We ran PET-MAD-S 1.6 (machine-learned potential) on gallium nitride and found that its average lattice thermal conductivity at 300 K is 218.2 W m-1 K-1, its in-plane (⊥ c) lattice thermal conductivity at 300 K is 219.0 W m-1 K-1, its lattice contribution to the c-axis thermal conductivity at 300 K is 216.7 W m-1 K-1 and its mean phonon thermal conductivity κph at 300 K, excluding phonon-isotope scattering is 297.7 W m-1 K-1. Experiment gives GaN (P63mc) a thermal conductivity of 2.3 W/(cm K) (wurtzite), a thermal conductivity of 2 W/(cm K) (single crystal, 1e+18 carriers per cm³, in the basal plane, 298 K, n-type, laser flash) and a thermal conductivity of 2 W/(cm K) (single crystal, 1e+18 carriers per cm³, along c, 298 K, n-type, laser flash). We ran DFT-PBEsol on WMoN2 [Amm2] (remark: without LO-TO splitting) and found that its maximum zone-center phonon frequency (no LO-TO splitting) is 591 1/cm. When the rubidium lithium iodide Rb4LiI5 [R-3m, no. 166] is calculated with DFT-PBEsol, the c33 is 21.30 GPa, the c44 is 9.97 GPa, the VRH Poisson's ratio is 0.356, the longitudinal sound speed in the polycrystalline material is 2.182 km/s, the speed of sound (shear waves, polycrystal) is 1.032 km/s and the Debye temperature ΘD from the average sound velocity is 98.48 K. When MgTiO3 [Cmc21] is calculated with vdW-DF2, the formation energy per atom is -3.27 eV per atom. Measurements on MgTiO3 (geikielite, rhombohedral, R-3) find a formation enthalpy of -1573 kJ/mol (298 K). We ran HSEsol on SrSbAs [P3m1, no. 156] (using the BaSbAs cell parameters) (remark: doubtful) and found that its mean carrier speed at the Fermi energy is 5.122 10⁵ m/s. We ran DFT-PBEsol on intermetallic CuAg8 [I4/mmm, no. 139] and found that its compression modulus is 123 GPa. When zircon-type ScVO4 [I41/amd] is calculated with DFT (LDA) (remark: doubtful: it includes the strain energy of another functional's geometry), the formation energy per atom is -3.22 eV per atom. We ran DFT-r2SCAN on Sc4SnC2Se [P-6m2, no. 187] (remark: doubtful) and found that its c-axis electron-phonon resistivity at 300 K is 2809 μΩ·cm. When nickel monophosphide [Cmcm, no. 63] (using the MoP cell parameters) is calculated with DFT-r2SCAN, the wavenumber of the lowest-lying optical phonon at the Brillouin zone centre (negative if imaginary) is -171.1 1/cm. When 15R-silicon carbide [R3m, no. 160] (uniaxial [11-20] strain of -1.6%) is calculated with DFT-r2SCAN, the volume is 10.2 A^3/atom. As measured, unstrained SiC (P3m1) has a volume of 10.34 Å³/atom (diffraction). We ran DFT-HSE06 on EuGe2-type barium disilicide (2 GPa) and found that its volume is 24.5 A^3/atom. In experiments on BaSi2 (P-3m1) at ambient pressure, the volume is 25.20 Å³/atom (diffraction). We ran DFT-PBEsol on intermetallic Ba2Pd3 [Immm, no. 71] and found that its ρ is 8.111 g/cm³, its average distance from each atom to its closest neighbor is 2.907 angstrom, its lattice parameter along the a axis is 4.728 angstrom, its b-axis length is 5.550 angstrom, its unit cell dimension c is 9.268 angstrom and its mean Ba-site bond distance (CN = 15) is 3.478 angstrom. When intermetallic SrPdZn3 [I4mm, no. 107] is calculated with DFT-r2SCAN, the volume is 20.0 A^3/atom. We ran DFT-PBEsol on HfMo2SiC4 [P3m1, no. 156] (using the TiMo2SiC4 cell parameters) and found that its density of states within about 0.2 eV of the Fermi energy is 0.215 states/eV per atom. We ran optB88-vdW on intermetallic Sc3Zr [Pmm2, no. 25] and found that its formation energy per atom is -0.01 eV per atom. When BiSbSe2Te [P2_1/m, no. 11] (3 GPa) is calculated with vdW-DF2, the volume is 31.5 A^3/atom. We ran PET-OMAD-S (machine-learned potential) on intermetallic Pt2AuCu [P4mm, no. 99] and found that its c44 is 57.91 GPa, its VRH Poisson's ratio is 0.377, its longitudinal sound speed in the polycrystalline material is 3.884 km/s, its speed of sound (shear waves, polycrystal) is 1.727 km/s and its Debye temperature ΘD from the average sound velocity is 237.6 K. When Zn2SeTe [P-4m2, no. 115] (uniaxial [001] strain of +1%) is calculated with HSE03, the calculated band gap is 1.74 eV. When unstrained ZnSe0.5Te0.5 (alloy, F-43m) is measured, the band gap is 2.12 eV. When WMo2STe3Se2 [Cm, no. 8] (biaxially strained by -3% in the (001) plane) is calculated with rVV10, the energy relative to the unstrained structure is 23.16 meV atom⁻¹ and the average in-plane stress (tensile positive) is -5.385 GPa. When the ruthenium zinc germanide RuZn2Ge [P6_3/mmc, no. 194] is calculated with r²SCAN+rVV10 (remark: doubtful: it includes the strain energy of another functional's geometry), the formation energy per atom is -0.12 eV per atom. When the scandium niobium selenide ScNbSe4 [C2/m, no. 12] is calculated with DFT-r2SCAN, the formation energy per atom is -1.13 eV per atom. We ran TASK on GaAl3AsSb3 [R3m, no. 160] (uniaxial ε_[1-100] = +3%, ε⊥ = 0) and found that its calculated band gap is 1.02 eV. We ran GW (G₀W₀@PBEsol) on strontium pyrotantalate [Cmcm, no. 63] and found that its calculated lowest direct bandgap is 4.678 eV. Experimentally, it has a band gap of 4.5 eV. When γ-dicalcium silicate [Pnma, no. 62] is calculated with DFT-r2SCAN, the total (electronic + ionic) dielectric constant is 7.6. We ran DFT-HSE06 on intermetallic CdCoNiPb [F-43m, no. 216] (using the CdRhNiPb cell parameters) and found that its density of states within about 0.2 eV of the Fermi energy is 0.226 states/eV per atom, its spin polarisation of the electronic states near the Fermi level is -9.49 % and its maximum local spin moment is 1.929 Bohr magnetons. When the potassium thallium sulfide KTlS [P3m1, no. 156] is calculated with PET-OMat-S (machine-learned potential), the formation energy per atom is -0.73 eV per atom. We ran r²SCAN+SOC on intermetallic BaPdCuGa [R3m, no. 160] and found that its volume is 23.3 A^3/atom. When dipotassium ditelluride [Pbam, no. 55] is calculated with r²SCAN+D3(BJ) (remark: doubtful), the total (electronic + ionic) dielectric constant is 12.0. We ran DFT-HSE06 on the lithium scandium lead oxide LiScPb2O6 [R3, no. 146] (uniaxial [11-20] strain of +0.8%) and found that its calculated lowest direct bandgap is 2.265 eV. We ran SG4 on intermetallic ZnZr3 [P6_3/mmc, no. 194] (remark: doubtful: the average over energy may be far from the value at the Fermi level itself, and can even change the other way) and found that its density of states within about 0.2 eV of the Fermi energy is 1.193 states/eV per atom. We ran MACE-MPA-0 (machine-learned potential) on intermetallic VRuGa [I4mm, no. 107] and found that its compression modulus is 200 GPa. We ran DFT-PBEsol on scandium monoselenide [P6_3/mmc, no. 194] and found that its phonon resistivity ρph perpendicular to c at T = 300 K is 43.63 μΩ·cm, its c-axis electron-phonon resistivity at 300 K is 89.59 μΩ·cm, its dimensionless electron–phonon coupling λel-ph is 0.248 and its electron mean free path at 300 K is 6.414 nm.